formula, space group, theory, remark, result, measured
LiBeSi3N5, P21, DD-r2SCANH, -, minimum direct energy gap less the fundamental gap with the dielectric-dependent hybrid DD-r²SCANH 0.05 eV, -
"AlAs with 45% GaAs, doped with 10^19.55 cm⁻³ Be, grown at 900 °C with anion share 0.7", -, VASP (PBEsol with hybrid band edges), -, log10 of the free hole concentration p in cm⁻³ 19.44; dopant chemical potential relative to saturation -0.132 eV, -
high-k/metal gate stack of TaC over 2.5 nm HfO2 over 0.5 nm SiO2 with 3 N incorporated in the oxygen plane and 4 Ir in the contact plane, -, PBE, -, W_sep 3.61 J/m2, -
Cd(NH3)2I2, Imma, r2SCAN+rVV10, -, computed minimum direct energy gap 3.34 eV, -
alpha-germanium monosulfide, -, HSE06+D3, -, volume 21 Å3/atom, volume 20.54 Å³/atom (diffraction)
HgSO4, Cmcm, r2SCAN+rVV10, -, net magnetic moment μ 0.0 μB per atom, -
KPbBiF6, P-6, r2SCAN, -, net magnetic moment μ 0.0 μB per atom, -
"Si: silicon with 4 Si added, in charge state +2, structure f3dde6", -, our DFT code (PBEsol), -, energy relative to the initial configuration -0.58 eV, -
LaNdPt2InSnGe2, Immm, r2SCAN, 4f moments left out, net magnetic moment μ 0.0 μB per atom, -
Co Σ5(310) with two B, -, VASP (PBEsol), -, GB energy -1.02 J/m2; W_sep 5.56 J/m2; grain boundary excess volume per unit area 0.664 Å, -
KCl3 (potassium trichloride), Pnnm, r2SCAN+rVV10, -, volume 28 Å3/atom, -
ThTeF2(101) slab, P4/nmm, "HSE06, with the vacuum from r2SCAN+rVV10", -, HSE06 ionisation potential (IP) 6.42 eV; electron affinity (EA) from the HSE06 hybrid functional 3.82 eV, -
LiGa3O5, Cm, r2SCAN, -, calculated density 5.51 g/cm3; E_coh per atom 4.73 eV/atom, -
ZrIrB4, Cmmm, r2SCAN, -, formation enthalpy -0.6 eV/atom, -
Cu Σ5(310) GB + C, -, our DFT code (PBE), -, W_sep 2.35 J/m2; ΔE_seg -0.773 eV per solute; segregation energy of the least favorably bound solute -0.773 eV; grain boundary excess volume per unit area 0.477 Å, -
Sr4PdO6, R-3c, r2SCAN, -, calculated density 5.65 g/cm3; energy relative to the most stable decomposition products -28 meV atom⁻¹; E_coh per atom 5.02 eV/atom, -